| compound | symmetry | case | experiment | theory | remark | calculated bandgap energy [eV] |
|---|---|---|---|---|---|---|
| 1T-niobium(IV) telluride | - | -2.4% [11-20] uniaxial strain, lateral dimensions fixed | unstrained NbTe2 (phase not stated): band gap = 0 eV (metallic, no gap) | HSE06+D3(BJ) | - | 0.00 |
| monoclinic C6H6N2O5 | P2_1/c, No. 14 | - | - | HSE06+D3 | - | 4.11 |
| orthorhombic Cu2CoI4 | Fmm2, No. 42 | - | - | HSE | - | 2.33 |
| cubic metallic silver | Im-3m, No. 229 | 5 GPa | Ag (phase not stated) at ambient pressure: band gap = 0 eV (a metal, no gap) | HSE | - | 0.00 |
| orthorhombic Mg5Ag6Cd | Immm, No. 71 | - | - | HISS | - | 0.00 |
| monoclinic C10H10Br2N2Pd | C2/m, No. 12 | under biaxial strain of -2% in the (100) plane | - | HSE | - | 3.47 |
| orthorhombic URe2 | Cmcm, No. 63 | (001) biaxial strain, ε_∥ = +3%, ε_⊥ = 0 | - | HSE12s | - | 0.00 |
| monoclinic NbMoCr3C2 | Cm, No. 8 | uniaxial [001] strain of -2% | - | HSEsol | - | 0.00 |
| Ba5SrTi4O14 | Amm2 | - | - | HSE | - | 3.38 |
| Hf4InGa | Cmmm | +1.2% uniaxial strain along [010] | - | GGA-PBEsol | - | 0.00 |
| Ga2NSb | P3m1 | +3% shear strain between [1-100] and [0001] | - | HSEsol | - | 0.00 |
| In2Te5 | C2/m | - | - | HSE | - | 0.00 |
| tetragonal carbon dioxide | P4_2/mnm, No. 136 | input structure in space group P42/mnm | - | HSE06+D3 | - | 8.33 |
| triclinic C5H5NTe3 | P-1, No. 2 | 4.5 GPa | - | HSE06+D3(BJ) | - | 0.61 |
| triclinic C14H14B2N2O12Pt | P-1, No. 2 | 3 GPa | - | DSH | - | 4.77 |
| monoclinic MnIrO4 | P2/m, No. 10 | under biaxial strain of +2% in the (100) plane | - | HSE | doubtful | 0.00 |
| triclinic SrAg2GeS2Se2 | P1, No. 1 | under biaxial strain of -2% in the (010) plane | - | B3LYP | - | 1.56 |
| orthorhombic trilead tetraoxide | Pbam, No. 55 | (001) biaxial strain, ε_∥ = +1%, ε_⊥ = 0 | unstrained Pb3O4 (red lead, P42/mbc): band gap = 2.14 eV | HSE | - | 2.08 |
| tetragonal Ca2ScAg4Ge3 | P-4m2, No. 115 | - | - | LDA | - | 0.00 |
| TiIr2Ga | Fm-3m | - | - | GAM | - | 0.00 |
| Ti2Rh2Co2ZnAl | P-4m2 | - | - | HSE03 | - | 0.00 |
| cubic SrCdYTaO6 | F-43m, No. 216 | - | - | PBEsol+SOC | - | 1.94 |
| trigonal dibismuth tritelluride | P-3m1, No. 164 | - | Bi2Te3 (rhombohedral, R-3m): band gap = 0.14 eV | HSE06+D3 | - | 1.10 |
| tetragonal tungstia | P4/nmm, No. 129 | [001], [100] shear strain component = +2.25% | unstrained WO3 (phase not stated): band gap = 2.8 eV (indirect, approximate) | N12-SX | - | 1.99 |
| tetragonal KGaGeO4 | I-4, No. 82 | -3% [110] uniaxial strain, lateral dimensions fixed | - | HSE | - | 3.93 |
| orthorhombic Ta3Nb2W3 | Immm, No. 71 | - | - | mBEEF | - | 0.00 |
| manganese aluminium boride MAB phase | - | - | band gap = 0 eV (metallic, no gap) | TASK | - | 0.00 |
| tetragonal Ag2CdSiS4 | I-42m, No. 121 | - | Ag2CdSiS4 (Pmn21): band gap = 2.56 eV (powder, diffuse reflectance) | HSE | - | 2.06 |
| C20H20AsF6O4S12 | P-1 | at 3 GPa | - | HSE06+D3(BJ) | - | 0.00 |
| orthorhombic Zr2Te | Cmcm, No. 63 | under biaxial strain of +1.5% in the (010) plane | - | HSEsol+SOC | - | 0.00 |
| Zr4PtCu | I422 | - | - | HSE | - | 0.00 |
| ZrGeO4 | I-4m2 | - | - | HSE | - | 4.87 |